Computed values

## K2SeS4 [P212121]
HSE06+D3 results
calculated bandgap energy: 2.5 eV

## CsZr12Sb8N8 [R-3m]
DFT-r2SCAN results
V/N: 22 Å³/atom

## ScSbO$_3$ [Pnma, No. 62], (001) facet
DFT-r2SCAN results
specific surface energy: 0.2 J m⁻²

## Mn$_6$Bi$_4$O$_{19}$ [I23, No. 197]
SCAN results
maximum local magnetic moment: 2.31 Bohr magnetons
saturation magnetic polarisation J$_s$: 0.58 T
abs((N_↑ − N_↓)/(N_↑ + N_↓)) at E$_F$: 100 %
magnetic energy difference ΔE = E$_{other}$ − E$_{FM}$ (lowest-energy other order): 22 meV per magnetic atom

## Pd$_{16}$Ta$_5$Ti$_7$ [Pmmm, No. 47]
DFT-r2SCAN results
V/N: 16 Å³/atom

## K3ZnH5 (potassium zinc hydride) [I4/mcm], (110) face
DFT-r2SCAN results
specific surface energy: 0.3 J m⁻²

## MgSiB$_2$ [P4$_2$/mmc, No. 131], (110) facet
DFT-r2SCAN results
specific surface energy: 1.4 J m⁻²

## MoYCaLiO$_6$ [Pc, No. 7]
DFT-HSE06 results
calculated bandgap energy: 4.0 eV

## titanium dioxide(H)
r²SCAN+U results
formation enthalpy: -3.2 eV atom⁻¹
measured: TiO2 (phase not stated): formation enthalpy -939.7 kJ/mol (298.15 K)

## Hf$_3$Y$_5$N$_8$ [P4/mmm, No. 123], (110) facet
DFT-r2SCAN results
specific surface energy: 1.3 J m⁻²

## Fe$_4$ZrSc [F-43m, No. 216]
the RPA on formation and cohesion (on r²SCAN's orbitals) results
remark: from hcp Zr
random-phase-approximation (RPA) formation energy: -0.25 eV atom⁻¹

## ZnMnTeO6 [P321]
r²SCAN+U results
modulus of rigidity: 86 GPa
Young modulus: 224 GPa

## orthorhombic perovskite scandium aluminate
DFT-r2SCAN results
r2SCAN-calculated ε$_{inf}$: 4.10

## β-Mo$_2$NdRbO$_8$
DFT-HSE06 results
remark: 4f levels left out
calculated minimum direct band gap: 5.11 eV

## cubic perovskite strontium titanate
DFT-r2SCAN results
formation enthalpy: -3.5 eV atom⁻¹
measured: formation enthalpy -1671 kJ/mol (298 K, Kubaschewski's thermochemical tables)

## Pt$_{15}$Ba$_4$K$_4$ [R3m, No. 160]
DFT-r2SCAN results
net magnetization: 0.0 μ_B/atom